Relaxed structures from a DFT study of ZnO (P63mc) with Bi on 1.39% of the Zn sites (5.9×10²⁰ cm⁻³); periodic array of neutral dopants, at the undoped r2SCAN lattice

They can include metastable forms, forms that only their symmetry keeps from distorting, and reference structures, such as a clean host or a free molecule. Many lattices were held, and may come from another functional.

A doped cell (1 Bi, 72 O and 71 Zn atoms), relaxed in r2SCAN on the undoped crystal's lattice:
144
Lattice="-9.7064 -5.604 0 -9.7064 5.604 0 0 0 -15.6349" pbc="T T T"
Zn -12.989 -3.643 -15.633
Zn -9.659 -3.643 -15.633
Zn -17.691 -0.939 -15.633
Zn -14.56 -0.934 -15.63
Zn -8.089 -0.934 -15.63
Zn -4.957 -0.939 -15.633
Bi -1.618 -0.934 -15.625
Zn -12.999 1.78 -15.633
Zn -9.65 1.78 -15.633
O -12.93 -3.741 -13.666
O -9.719 -3.741 -13.666
O -6.479 -3.74 -13.665
O -14.56 -0.934 -13.659
O -11.324 -0.925 -13.665
O -8.089 -0.934 -13.659
O -4.843 -0.942 -13.666
O -12.943 1.881 -13.666
O -9.705 1.881 -13.666
O -6.463 1.864 -13.665
O -8.099 4.662 -13.666
O -1.618 -0.934 -13.388
Zn -8.093 -4.672 -13.021
Zn -12.94 -1.86 -13.024
Zn -9.708 -1.86 -13.024
Zn -6.477 -1.873 -13.024
Zn -14.567 0.931 -13.024
Zn -11.324 0.939 -13.021
Zn -8.081 0.931 -13.024
Zn -4.849 0.932 -13.021
Zn -6.465 3.731 -13.024
Zn -11.324 -4.595 -12.913
Zn -3.301 -1.906 -12.913
Zn -9.641 3.698 -12.913
O -8.093 -4.672 -11.051
O -12.942 -1.872 -11.056
O -9.706 -1.872 -11.056
O -6.468 -1.866 -11.056
O -14.556 0.935 -11.056
O -11.324 0.939 -11.051
O -8.092 0.935 -11.056
O -4.849 0.932 -11.051
O -6.474 3.738 -11.056
O -11.324 -4.654 -10.972
O -3.249 -1.876 -10.972
O -9.693 3.728 -10.972
Zn -12.96 -3.724 -10.385
Zn -9.688 -3.724 -10.385
Zn -6.469 -3.735 -10.428
Zn -17.775 -0.924 -10.385
Zn -14.56 -0.934 -10.428
Zn -11.324 -0.936 -10.428
Zn -8.089 -0.934 -10.428
Zn -4.873 -0.924 -10.385
Zn -1.618 -0.934 -10.384
Zn -12.943 1.846 -10.385
Zn -9.705 1.846 -10.385
Zn -6.473 1.869 -10.428
O -6.472 -3.737 -8.458
O -14.56 -0.934 -8.457
O -11.324 -0.933 -8.458
O -8.089 -0.934 -8.457
O -6.47 1.867 -8.458
O -12.943 -3.733 -8.417
O -9.705 -3.733 -8.417
O -17.791 -0.935 -8.417
O -4.857 -0.935 -8.417
O -1.618 -0.934 -8.405
O -12.944 1.865 -8.417
O -9.704 1.865 -8.417
Zn -11.324 -4.668 -7.796
Zn -8.082 -4.666 -7.817
Zn -12.941 -1.856 -7.823
Zn -9.707 -1.856 -7.823
Zn -6.481 -1.875 -7.823
Zn -3.237 -1.869 -7.796
Zn -14.57 0.929 -7.823
Zn -11.324 0.926 -7.817
Zn -8.078 0.929 -7.823
Zn -4.86 0.938 -7.817
Zn -9.705 3.735 -7.796
Zn -6.461 3.729 -7.823
O -8.082 -4.666 -5.845
O -12.94 -1.858 -5.85
O -9.708 -1.858 -5.85
O -6.479 -1.875 -5.85
O -3.235 -1.868 -5.806
O -14.569 0.931 -5.85
O -11.324 0.926 -5.845
O -8.079 0.931 -5.85
O -4.86 0.938 -5.845
O -1.618 0.934 -5.806
O -9.707 3.736 -5.806
O -6.463 3.729 -5.85
Zn -12.958 -3.722 -5.243
Zn -9.69 -3.722 -5.243
Zn -6.469 -3.735 -5.221
Zn -17.775 -0.927 -5.243
Zn -14.56 -0.934 -5.231
Zn -11.324 -0.936 -5.221
Zn -8.089 -0.934 -5.231
Zn -4.874 -0.927 -5.243
Zn -1.618 -0.934 -5.2
Zn -12.946 1.847 -5.243
Zn -9.702 1.847 -5.243
Zn -6.473 1.869 -5.221
O -12.969 -3.717 -3.26
O -9.679 -3.717 -3.26
O -17.765 -0.92 -3.26
O -14.56 -0.934 -3.255
O -8.089 -0.934 -3.255
O -4.883 -0.92 -3.26
O -12.944 1.835 -3.26
O -9.704 1.835 -3.26
O -6.47 -3.736 -3.241
O -11.324 -0.935 -3.241
O -1.618 -0.934 -3.168
O -6.472 1.868 -3.241
Zn -11.324 -4.605 -2.731
Zn -3.292 -1.9 -2.731
Zn -9.65 3.704 -2.731
Zn -8.082 -4.666 -2.621
Zn -16.162 -1.872 -2.63
Zn -12.946 -1.852 -2.63
Zn -9.702 -1.852 -2.63
Zn -6.487 -1.872 -2.63
Zn -14.571 0.923 -2.63
Zn -11.324 0.927 -2.621
Zn -8.077 0.923 -2.63
Zn -4.859 0.938 -2.621
O -11.324 -4.458 -0.727
O -3.419 -1.974 -0.727
O -9.523 3.63 -0.727
O -8.121 -4.689 -0.632
O -6.516 -1.897 -0.65
O -12.939 -1.814 -0.65
O -9.709 -1.814 -0.65
O -14.607 0.909 -0.65
O -8.041 0.909 -0.65
O -4.821 0.915 -0.632
O -11.324 0.972 -0.632
O -6.426 3.707 -0.65
Zn -6.494 -3.749 -0.006
Zn -11.324 -0.907 -0.006
Zn -6.448 1.855 -0.006
